Computed values

Within HSE06, O6PbSnSrTi (P4mm, #99) is found to have a calculated lowest direct bandgap of 4.095 eV.
Within GW (G0W0 from PBE), AlN2Sc (P4/mmm, #123) (+1% uniaxial strain parallel to [100]) is found to have a calculated lowest direct bandgap of 1.726 eV.
Experiment gives SeZn (F-43m) a band gap of 2.7 eV (p-type). cubic SeZn (ε_biax = +3% in the (001) plane, all other strains zero) was studied in HSE06@PBE, where its calculated lowest direct bandgap equals 2.033 eV.
Within HSE06, Al2GaInSb4 (P3m1, #156) ((0001)-plane biaxial strain: -1%) is found to have a calculated lowest direct bandgap of 0.624 eV.
AgO4I (I-42m) was studied in PBE+D3(BJ) (remark: doubtful: the gap is so narrow that the bands may be crossed or inverted), where its calculated lowest direct bandgap equals 0.746 eV.
Within r2SCAN, C2SiTi (P3m1, #156) (-2.4% uniaxial strain parallel to [1-100]) is found to have a calculated lowest direct bandgap of 1.131 eV.
Within PBEsol, HfO6Sr2Zr (Amm2, #38) (4 GPa) is found to have a calculated lowest direct bandgap of 3.828 eV.
cubic AlBiO3 was studied in HSE06, where its calculated lowest direct bandgap equals 2.933 eV.
A sheet of Sb2Te3 was studied in r2SCAN (remark: doubtful), where its calculated lowest direct bandgap equals 1.035 eV.
Within BLYP, NbO6Rb2Ta (Pm, #6) (at the lattice parameters of K2TaNbO6) is found to have a calculated lowest direct bandgap of 2.127 eV.
Experiment gives Cu2S (γ) a smallest direct gap of 1.83 eV (film, 300 K, transmission and reflection). Cu2S (Pn-3m, #224) ((001)-plane biaxial strain: +1.5%) was studied in B3PW91, where its calculated lowest direct bandgap equals 2.549 eV.
Experiment gives In2Se3 (P61) a band gap of 1.81 eV (γ). Within HSE06@PBE, γ-In2Se3 (P61, #169) is found to have a calculated lowest direct bandgap of 1.823 eV.
C2HfSi (P3m1, #156) was studied in LDA, where its calculated lowest direct bandgap equals 0.875 eV.
Within HSE06, Al2InN4Sc (Pm, #6) is found to have a calculated lowest direct bandgap of 3.364 eV.
Within PBE0@PBE, AlIn3N4 (Pmm2, #25) is found to have a calculated lowest direct bandgap of 1.867 eV.
Within HSE06@PBE, CsTlSnF6 (P3m1) is found to have a calculated lowest direct bandgap of 6.451 eV.
As measured, unstrained BiIS (Pnma) has a smallest direct gap of 1.63 eV (room-temperature photoluminescence peak). Within r2SCAN+rVV10, demicheleite-(I) (BiIS) (-4.5% uniaxial strain parallel to [100]) is found to have a calculated lowest direct bandgap of 2.018 eV.
Within HSE06, S2ScTl (P63/mmc, #194) ((10-10)-plane biaxial strain: -1%) is found to have a calculated lowest direct bandgap of 2.545 eV.
Within HSE06, Sr3ZrTi2O9 (P-3m1) is found to have a calculated lowest direct bandgap of 3.979 eV.
WMoO6 (P4cc) (-1.5% uniaxial strain along [001]) was studied in AM05, where its calculated lowest direct bandgap equals 0.630 eV.
A sheet of GaInS2 (uniaxial strain εyy = +1.5%, y in-plane and ⊥ shortest lattice vector) was studied in LDA, where its calculated lowest direct bandgap equals 1.836 eV.
Within PBEsol, GaO4ScZn (Imma, #74) is found to have a calculated lowest direct bandgap of 2.695 eV.
A sheet of BN (+1.5% in-plane biaxial strain) was studied in GFN1-xTB (tight binding), where its calculated lowest direct bandgap equals 4.087 eV.
Cd2SeTe (R3m, #160) was studied in MS2, where its calculated lowest direct bandgap equals 0.549 eV.